Calculated properties

Within PBEsol+D3, Al$_{3}$As$_{4}$In$_{2}$Sb (Cm) (cell parameters taken from Ga$_{2}$Al$_{3}$As$_{4}$Sb) is found to have a calculated direct band gap of 0.857 eV.
Si$_{7}$Sn$_{3}$ (R3m) was studied in HSE06, where its calculated direct band gap equals 0.684 eV.
AlAsInP (Pmm2) (1 GPa) was studied in PBEsol, where its calculated direct band gap equals 0.915 eV.
lithium nitrate (R3m) was studied in PBEsol, where its calculated direct band gap equals 2.439 eV.
Within PBE, thallium tetrafluoroaluminate (I4/mcm) (biaxially strained by +0.75% in the (110) plane) is found to have a calculated direct band gap of 4.199 eV.
AuCa$_{2}$N (Fm-3m) (5 GPa) was studied in PBE, where its calculated direct band gap equals 0.522 eV.
Within PBE+D4, Al$_{2}$GaN$_{3}$ (P6$_{3}$mc) ([1-100], [0001] shear strain component = +3.6%) is found to have a calculated direct band gap of 2.960 eV. As measured, Al2GaN3 (alloy, P63mc) has a band gap of 4.87 eV (film, optical transmittance and reflectance).
Mg$_{3}$S$_{4}$Zn (C2/m) (+2.4% (010) biaxial strain, out-of-plane dimension fixed) was studied in r2SCAN, where its calculated direct band gap equals 2.381 eV.
CaGeHLiO$_{4}$ (P2$_{1}$) (cell parameters taken from LiCaHSiO$_{4}$) was studied in PBE+D3(BJ), where its calculated direct band gap equals 4.518 eV.
A free-standing 2D crystal of lead(II) sulfide was studied in PBEsol, where its calculated direct band gap equals 1.531 eV.
Within r2SCAN, Cd$_{2}$MgO$_{6}$Sn$_{3}$ (P4mm) (4.5 GPa) is found to have a calculated direct band gap of 0.933 eV.
H$_{6}$LaO$_{6}$Y (P-6) (biaxially strained by -1.2% in the (0001) plane) was studied in HSE06@PBE, where its calculated direct band gap equals 5.534 eV.
zinc-blende SiGe (F-43m) was studied in GFN1-xTB (tight binding), where its calculated direct band gap equals 1.856 eV.
tin dioxide (I4$_{1}$/amd) (cell parameters taken from TiO$_{2}$) was studied in TASK, where its calculated direct band gap equals 5.694 eV. Measurements on SnO2 (P42/mnm) find a band gap of 3.6 eV (n-type).
Ba$_{2}$LaO$_{6}$Ta (R-3) (4 GPa) was studied in GW (G₀W₀@PBE), where its calculated direct band gap equals 5.187 eV.
BiInS3 (P21/m) was studied in LAK, where its calculated direct band gap equals 2.225 eV. In the lab, BiInS3 (Pnma) shows a band gap of 1.3 eV (film, 500 nm, optical absorption).
K2HF (P4/mmm) (+3% biaxial strain in the (110) plane, other dimensions held) was studied in HSE06, where its calculated direct band gap equals 5.231 eV.
Al$_{3}$As$_{2}$Sb (I-4m2) (biaxially strained by -2% in the (001) plane) was studied in r2SCAN, where its calculated direct band gap equals 1.658 eV.
Within PBE, AlGaMgO$_{4}$ (Imma) (biaxially strained by -1% in the (001) plane) is found to have a calculated direct band gap of 3.857 eV.
Within PBE0, Cd$_{2}$Pb$_{2}$S$_{3}$Se (P3m1) (cell parameters taken from Cd$_{2}$Hg$_{2}$S$_{3}$Se) is found to have a calculated direct band gap of 2.722 eV.
Al$_{2}$InN$_{3}$ (Cmc2$_{1}$) was studied in HSE06@PBE, where its calculated direct band gap equals 3.470 eV.
AlGa$_{3}$P$_{3}$Sb (Pmm2) was studied in GW (G₀W₀@PBEsol), where its calculated direct band gap equals 1.348 eV.
β-sodium disulfide (P6$_{3}$/mmc) (biaxially strained by +3% in the (0001) plane) was studied in PBE+D3(BJ), where its calculated direct band gap equals 1.388 eV.
BaO$_{8}$P$_{2}$Sr$_{2}$ (R-3m) (+4.5% (0001) biaxial strain, out-of-plane dimension fixed) was studied in LDA, where its calculated direct band gap equals 4.681 eV.